HSE gives the neutral V_N defect (site 1 of 5) in trigonal Nb4Hf2CN5 in P3m1 (48-atom cell, μi = μi(pure element)) (remark: doubtful: it includes the strain energy of another functional's geometry) a ΔEf of 2.59 eV. HSE12 predicts that the neutral H_i defect in orthorhombic AlIn5 in Cmmm (36 atoms/cell) has a density of states within about 0.4 eV of the Fermi energy of 0.368 states/eV per atom. r²SCAN predicts that 4H-elemental silver in P63/mmc has an a-axis length of 2.910 angstrom and a lattice constant c of 9.448 angstrom. When it is measured, a = 2.886, c = 10 Å (diffraction). GGA-PBEsol predicts that tetragonal EuFCl(100) surface in P4/nmm (4.0 Å thick) has a specific surface energy of 0.33 J/m^2.